DFT results

Compound	Space group	System	measured	Functional	Remark	Result
CoRuCu2Al8	I4/mmm	-	-	DFT-PBEsol	doubtful: the cell and its end members may not have kept one structure	formation energy referenced to the P4/mmm phases of RuCuAl4 and CoCuAl4 7.348 meV/atom
(11-20)-oriented Al2NP surface	P3m1	slab thickness = 3.5 Å	-	DFT-PBE	-	valence band maximum below the vacuum level 5.73 eV
KBiS2	R-3m	neutral Bi-on-K antisite, 28-atom cell	undoped KBiS2 (R-3m): band gap 1.55 eV (powder, diffuse reflectance)	HSEsol	-	theoretical largest gap near E_F 1.674 eV; theoretical energy gap between occupied and unoccupied states 0.000 eV; cell spin magnetic moment 0.000 Bohr magnetons; maximum site-projected spin moment 0.000 Bohr magnetons
NbAsP	C2/m	W substituting for Nb, 16.7% W	-	RPBE	-	theoretical energy gap between occupied and unoccupied states 0.000 eV
K2AgBi	Cmcm	-	-	PW91	-	hole effective mass (harmonic mean over directions) 1.296 m_e
TiSiC2	R3m	N_C (next to 1 Si and 3 Ti), 6.25% N substitution	-	DFT-PBEsol	doubtful	cell spin magnetic moment 0.363 Bohr magnetons; maximum site-projected spin moment 0.031 Bohr magnetons
Zn2NCl	P3m1	-	-	PBE+D3(BJ)	-	volume 16.5 Å³/atom
(010)-oriented HfVSi4 surface	Amm2	slab thickness = 5.4 Å	-	WC	-	average DOS within approximately ±0.2 eV of the Fermi level 0.740 states/eV per atom
δ-WN	P-6m2	(11-20) surface, 5.7 Å film	-	DFT-PBEsol	-	nearest-neighbor distance averaged over all atoms 2.090 angstrom; slab thickness d between the centres of the outermost atoms 4.096 angstrom; shortest interatomic distance 2.069 angstrom
SrLaCuO4	I4mm	(100) surface, 3.8 Å film	-	DFT-r2SCAN	-	valence band maximum below the vacuum level 4.36 eV
SnBiSbTe4	R3m	two-dimensional crystal, 2-layer stack	-	LAK	doubtful	conduction band minimum below the vacuum level 4.12 eV
(11-20)-oriented C40 TaSi2 surface	-	slab thickness = 8.7 Å	TaSi2 (P6222): work function 4.71 eV (298 K)	DFT (LDA)	-	work function φ 4.43 eV
GeSiN2O	P21	(001) surface, 4.8 Å film	-	DFT-PBEsol	-	E_surf 1.54 J/m²
BaCaZrHfO6	F-43m	-	-	optB88-vdW	-	volume 14.4 Å³/atom
(010)-oriented ordered In0.5Al0.5N surface	Pna21	slab thickness = 13.3 Å	In0.5Al0.5N (alloy, wurtzite, P63mc): optical gap 2.56 eV (film, sputtered on sapphire, degenerate n-type 10^20-10^21 cm-3, Burstein-Moss shifted)	PBE+D3	-	theoretical min. direct gap 1.387 eV
CoPd2NiGe4	Pm	-	-	DFT (LDA)	-	average DOS within approximately ±0.4 eV of the Fermi level 0.333 states/eV per atom
alpha-quartz BeF2	P3121	-	-	HSE06@PBE	-	theoretical min. direct gap 10.99 eV
CoCuAl2	P4/mmm	Si_Al, sublattice concentration 1/16	-	DFT-PBEsol	doubtful: the cells may be in different spin or electronic states, so their differences needn't come from the stated change	lattice parameter a 2.849 angstrom; cell length c 5.912 angstrom; average distance from the impurity site to the 14 nearest atoms 2.645 angstrom; atomic volume change ΔΩ/Ω_0 -0.309 %
ordered SnS0.75Se0.5Te0.75	Pm	Br_Se (site 1 of 2), sublattice concentration 1/4	-	PBE+D3	-	average DOS within approximately ±0.4 eV of the Fermi level 0.277 states/eV per atom
ordered YTa0.5Nb0.5O4	C2	P_O (site 2 of 4), 6.25% P substitution	-	DFT-PBEsol	-	cell spin magnetic moment 1 Bohr magnetons; maximum site-projected spin moment 0.308 Bohr magnetons
GeSiO4	C2221	(110) surface, 15.0 Å film	-	PBE0@PBE	-	conduction band minimum below the vacuum level 3.11 eV
(110)-oriented NiCuAl surface	F-43m	slab thickness = 5.9 Å	-	DFT-PBE	-	nearest-neighbor distance averaged over all atoms 2.365 angstrom; slab thickness d between the centres of the outermost atoms 4.095 angstrom; shortest interatomic distance 2.329 angstrom
(001)-oriented MgHf2O5 surface	Cmcm	slab thickness = 5.2 Å	-	MACE-MPA-0 (machine-learned potential)	-	E_surf 1.67 J/m²
ordered Si0.375Ge0.625	P-43m	-	-	DFT-PBE	-	lattice parameter a 5.648 angstrom
cubic perovskite SrZrO3	-	-	SrZrO3 (Pnma): volume 13.79 Å³/atom (diffraction)	DFT-PBEsol	-	volume 14.1 Å³/atom
(111)-oriented diamond cubic Si surface	Fd-3m	15.7 Å film with H-terminated surfaces	-	rSCAN	-	valence band maximum below the vacuum level 4.94 eV
Ge2SeTe	P21/m	sheet, 1 layer	-	DFT (LDA)	-	conduction band minimum below the vacuum level 3.93 eV
insoluble anhydrite (CaSO4)	-	(001) face, slab thickness = 14.0 Å	-	DFT (LDA)	doubtful: it includes the strain energy of another functional's geometry	E_surf 0.49 J/m²
Ba4HfSnPb2O12	I4/mmm	-	-	MACE-MPA-0+D3(BJ) (machine-learned potential)	-	volume 15.3 Å³/atom
Mg5Au	R32	Cu_Au, sublattice concentration 1/4	-	DFT-PBE	doubtful	average DOS within approximately ±0.4 eV of the Fermi level 0.334 states/eV per atom
rock-salt CeS	-	-	-	DFT-r2SCAN	doubtful	average DOS within approximately ±0.2 eV of the Fermi level 1.828 states/eV per atom
HfSn3S8	Cm	V_S^× (site 1 of 8), relative to the pure elements, supercell of 24 atoms	-	optB86b-vdW	doubtful: it includes the strain energy of another functional's geometry	defect formation enthalpy ΔH_f 1.71 eV